First-principles data

Q: What does WC give for trigonal Ta2TiC3 (P-3m1)?
A: The DOS near EF (about ±0.2 eV) is 0.314 states/eV per atom.

Q: What does GGA-PBE give for orthorhombic Pb2SnTiO6 (Pmm2)?
A: The hole effective mass (harmonic mean over directions) is 0.623 m₀.

Q: What does MACE-MPA-0 (machine-learned potential) give for PtPd2NiSi4 (Pm)?
A: The mean atomic volume is 14.2 Å³/atom.

Task: estimate the AM05 result for rhombohedral Zr3O (R-3c) (+1.5% [0001] uniaxial strain) (remark: doubtful).
Answer: DOS near EF (about ±0.2 eV) 0.438 states/eV per atom

Task: estimate the mBJ result for rhombohedral InGa2N3 (R3).
Answer: electron band mass 0.19 m₀

Q: What does MACE-MPA-0 (machine-learned potential) give for hexagonal FeCo9 (P-6m2)?
A: The mean atomic volume is 11.0 Å³/atom.

Task: estimate the mBJ result for rhombohedral AlLaFe2O6 (R3).
Answer: largest local spin magnetic moment μ_spin 3.991 μ_B

Q: What does PET-MAD-S 1.6+D3(BJ) (machine-learned potential) give for monoclinic HfCl4 (P2/c) (-3% [001] uniaxial strain)?
A: The strain-induced change in total energy is 3.063 meV/atom and the applied uniaxial stress (σ > 0 for tension) is -1.175 GPa.

Task: estimate the GGA-PBE result for cubic Cd2AuAg (Fm-3m).
Answer: theoretical Eg 0.00 eV

Task: estimate the GGA-PBE result for an ultrathin sheet of Sb2S3 (uniaxial strain εxx = +2.4%, x ∥ shortest lattice vector).
Answer: valence band maximum below the vacuum level 5.92 eV

Q: What does revTPSS give for orthorhombic HfZrO4 (Pmmn) (-3% biaxial strain in (001), no Poisson relaxation)?
A: The theoretical Eg is 4.40 eV.

Task: estimate the GGA-PBE result for tetragonal RhPd (P4/mmm) (in the CoPd lattice).
Answer: DOS near EF (about ±0.2 eV) 1.487 states/eV per atom and mean Fermi velocity ⟨vF⟩ 4.056 10⁵ m/s

Q: What does GGA-PBE give for Cu2AsCl (P3m1)?
A: The DOS near EF (about ±0.2 eV) is 0.386 states/eV per atom and the mean Fermi velocity ⟨vF⟩ is 4.794 10⁵ m/s.

Task: estimate the r²SCAN result for orthorhombic K3Co2O4 (Cmcm).
Answer: largest local spin magnetic moment μ_spin 1.490 μ_B

Q: What does MACE-MPA-0 (machine-learned potential) give for orthorhombic Co3Ag (Imm2)?
A: The formation enthalpy is 0.32 eV atom⁻¹.

Task: estimate the GGA-PBEsol result for Ti2V4TaNbSi8 (Amm2) (-2.4% uniaxial strain along [100]).
Answer: DOS near EF (about ±0.4 eV) 0.622 states/eV per atom, strain-induced change in total energy 1.561 meV/atom and applied uniaxial stress (σ > 0 for tension) -1.210 GPa

Q: What does PET-OMat-S (machine-learned potential) give for In2Si2O7 (C2/m) (-2.4% uniaxial strain along [100])?
A: The mean atomic volume is 12.3 Å³/atom.
Experimentally, unstrained In2Si2O7 (C2/m) has a volume of 11.89 Å³/atom (300 K, diffraction).

Task: estimate the GGA-PBEsol result for a sheet of Sb6STe8.
Answer: valence band maximum below the vacuum level 4.91 eV

Q: What does PBEsol+D3 give for Mg3Zn5O8 (Pm) (+1.5% shear strain between [001] and [010])?
A: The strain-induced change in total energy is 0.302 meV/atom and the stress in shear is 0.550 GPa.

Task: estimate the DFT-LDA result for Ga2SeS (R3m) (remark: without LO-TO splitting).
Answer: ω_max(Γ) 346 1/cm
As measured, GaSe0.5S0.5 (alloy, layered hexagonal, P63/mmc) has a highest zone-centre phonon of 340 cm⁻¹ (Raman spectroscopy).

Q: What does r²SCAN give for tetragonal NaAgO (I4/mmm)?
A: The lattice parameter a is 9.415 Å, the cell length c is 4.594 Å, the mass density is 4.790 g/cc and the average nearest-neighbor distance ⟨dNN⟩ is 2.148 Å.
In the lab, it shows a = 9.52, c = 4.617 Å.

Task: estimate the GGA-PBE result for W3MoO12 (Pmmm).
Answer: mean atomic volume 14.1 Å³/atom

Task: estimate the GGA-PBEsol result for cubic KOs2O6 (Fd-3m).
Answer: DOS near EF (about ±0.4 eV) 0.584 states/eV per atom

Task: estimate the GGA-PBE result for hexagonal SnSiO4 (P63) (under biaxial strain of -1% in the (0001) plane).
Answer: out-of-plane strain normal to (0001) 0.379 %